Calculated properties

With PET-MAD-S 1.6 (machine-learned potential), we obtain for tetragonal CdCl₃Cs₂I (No. 107) a volume of 36.9 Å³ per atom.

Calculations on trigonal Cl₆PbRb₂ (No. 164) with mBEEF yield a volume of 31.2 Å³ per atom. In the lab, Cl6PbRb2 (Fm-3m) shows a volume of 29.43 Å³/atom (diffraction).

Calculations on CaCu4In (F-43m) with BLYP yield a lowest optical phonon at the zone centre (negative if imaginary) of 95.27 cm⁻¹.

Calculations on rhombohedral MgSSe₄Zn₄ (No. 160) with PET-OMat-S (machine-learned potential) yield a volume of 23.6 Å³ per atom.

Calculations on zinc-blende AlP (No. 216) ([110]–[001] shear strain: +4.5%) with HISS yield a calculated band gap of 2.37 eV. In the lab, unstrained AlP (F-43m) shows a band gap of 2.43 eV.

With r²SCAN+D3(BJ), we obtain for InGaS3 (Cmc21) (-1.5% biaxial strain in the (010) plane) a longest distance from Ga to its first shell of neighbours of 2.332 Å and a strain normal to the (010) plane of 1.217 %.

Calculations on tetragonal Pd₂PtSc (No. 123) with HSE06 hybrid DFT yield an energy of formation of -1.10 eV per atom.

With GFN1-xTB (tight binding), we obtain for monoclinic Al₃As₅Ga₂ (No. 8) a lowest optical phonon at the zone centre (negative if imaginary) of 54.21 cm⁻¹.

Calculations on tetragonal C₂CsCu (No. 123) with r2SCAN meta-GGA yield a lowest optical phonon at the zone centre (negative if imaginary) of 28.67 cm⁻¹.

Calculations on TiTa5C3 (R3) with SevenNet-0 (machine-learned potential) (remark: without LO-TO splitting) yield a top optical phonon of 625 cm⁻¹.

Calculations on monoclinic As₃PSr₆ (No. 8) with HSE06 hybrid DFT (remark: doubtful: it relaxed to a cell whose proportions differ from the given one's by over 8%) yield an energy of formation of -1.21 eV per atom.

With SCAN, we obtain for tetragonal CaCu₅Si (No. 123) a density of states within about 0.2 eV of the Fermi level of 0.247 states/eV per atom.